DFT results

VPtSe2Te2 in Cm, parallel spin alignment | HSE06+D3(BJ) | density of states N(E) averaged over approximately E_F ± 0.4 eV: 0.204 states/eV per atom | spin polarization around the Fermi energy: 11.09 % | largest on-site spin moment: 1.337 Bohr magnetons
pyrite-type zinc dioxide, -3% strain applied along the [111] axis | HSE06+BSE | binding energy of the lowest zero-momentum exciton: 1.115 eV | photon energy of the first optically allowed exciton resonance: 3.521 eV | refractive index at 589 nm including excitonic effects: 1.910
Pb2NbIrO6 in Fm-3m | DFT-r2SCAN (remark: doubtful) | m_h* (harmonic average over directions): 1.645 m_e
C7H10O5 in P1 | DFT (LDA) (remark: doubtful) | m_h* (harmonic average over directions): 6.166 m_e
BaNiO3-type barium titanium selenide, -1% strain applied along the [0001] axis | DFT-PBEsol | strain energy per atom: 0.737 meV/atom | longitudinal stress in uniaxial tension (+) or compression (−): -0.916 GPa
Nb3TiSi2Sn2 in P-3m1, P-3m1 atomic arrangement with 20% mixed pairs | SCAN (remark: doubtful: it includes the strain energy of another functional's geometry) | ΔH_f: -0.29 eV per atom
MgCd3O4 in P-4m2 | MACE-MPA-0 (machine-learned potential) | mean atomic volume: 15.7 Å3/atom
TaMo6Cr in Cmmm | DFT-HSE06 | mean atomic volume: 15.2 Å3/atom
orthorhombic tritantalum pentanitride, -3% strain applied along the [100] axis | HSE06@PBE | calculated direct band gap: 2.723 eV
Cs2MnFeC6N6 in Fm-3m | DFT-r2SCAN | B_0: 55 GPa
HfSn2PtS8 in P2/m | M08-SO | calculated energy band gap: 3.74 eV
Pt3Ni4 in Immm, FM spin arrangement | DFT-PBEsol | net spin moment: 0.51 μB per atom
Ag2SnBiTe4 in Imma, Imma atomic arrangement with 46% mixed pairs | PET-MAD-S 1.6 (machine-learned potential) | mean atomic volume: 29.0 Å3/atom
Ba2CuP2 in Cmc2_1 | DFT-r2SCAN | ΔH_f: -0.91 eV per atom
t-hafnium dioxide, -1.6% strain applied along the [110] axis | PET-OMat-S (machine-learned potential) | mean atomic volume: 11.1 Å3/atom [experimental value: unstrained HfO2 (P21/c): volume = 11.53 Å³/atom (diffraction)]
carbon disulphide in P4_2/mnm, +0.75% (001) biaxial strain | r²SCAN+D3(BJ) (remark: doubtful) | m_h* (harmonic average over directions): 1.317 m_e
Sn2GeSi5 in Ima2 | DFT-PBEsol | ΔH_f: 0.12 eV per atom
Cu3Se2 in R32, +3.6% biaxial (0001) strain at constant perpendicular cell length | DFT-HSE06 | calculated energy band gap: 0.00 eV
ScIn3AlN5 in Imm2 | MACE-MPA-0 (machine-learned potential) | Hill-averaged shear modulus G_H: 50.71 GPa | Hill-averaged Young's modulus: 134.5 GPa | Poisson's ratio from the Hill-averaged bulk and shear moduli: 0.326 | longitudinal acoustic velocity (polycrystalline average): 5.943 km/s | polycrystalline shear wave velocity: 3.021 km/s | elastic Debye temperature θ_D: 413.0 K
MgSc2HfO6 in R3 | MS0 | calculated direct band gap: 5.243 eV
MgAu2F8 in I422 | DFT-HSE06 | ΔH_f: -1.71 eV per atom
Co3Pd5 in P4/mmm, +3% (001) biaxial strain | PBEsol+DMFT | calculated energy band gap: 0.00 eV
ThSi2-type yttrium disilicide | DFT-r2SCAN | mean atomic volume: 19.2 Å3/atom [experimental value: YSi2 (P6/mmm): volume = 17.71 Å³/atom (diffraction)]
V3Co2Pt in P4/mmm, using the V3Rh2Pt cell parameters | DFT-HSE06 | density of states N(E) averaged over approximately E_F ± 0.2 eV: 0.843 states/eV per atom | Hill-averaged shear modulus G_H: 51.37 GPa | Hill-averaged Young's modulus: 139.5 GPa | c11: 286.2 GPa | c12: 118.9 GPa | c13: 92.70 GPa
Rb6OSe2 in P-3m1 | DFT-PBEsol | mean atomic volume: 32.2 Å3/atom
GaAl2PAs2 in Imm2, -1% (100) biaxial strain | DFT-PBEsol | largest As–ligand distance in the first coordination shell: 2.442 Å | strain perpendicular to the (100) plane: 0.643 %
Tl2PbBr4 in C2/m, -2.4% strain applied along the [100] axis | DFT-r2SCAN | electron effective mass: 0.30 m_e
cubic sodium tetrathioantimonate | DFT-r2SCAN | mean atomic volume: 23.1 Å3/atom [experimental value: Na3SbS4 (P-421c): volume = 23.39 Å³/atom (diffraction)]
Fe8Li3ZnGe4 in I4/mmm | DFT-PBEsol | calculated density: 7.149 g/cm3 | average nearest-neighbor distance: 2.448 Å | lattice parameter a: 6.054 Å | c: 10.44 Å | mean bond length between the Fe site and its 14 nearest neighbours: 2.672 Å
Ba3GeO in Pnma | DFT-HSE06 | calculated energy band gap: 0.70 eV [experimental value: band gap = 0.58 eV (orthorhombic inverse perovskite, ceramic, 300 K, diffuse reflectance)]
V3Nb3Ge2Si in P-62m | DFT-r2SCAN | density of states N(E) averaged over approximately E_F ± 0.2 eV: 0.265 states/eV per atom | spin polarization around the Fermi energy: -14.00 % | largest on-site spin moment: 1.379 Bohr magnetons
Sr6Ca6SnSi5 in P-6, -0.75% (0001) biaxial strain | DFT-r2SCAN | mean atomic volume: 30.9 Å3/atom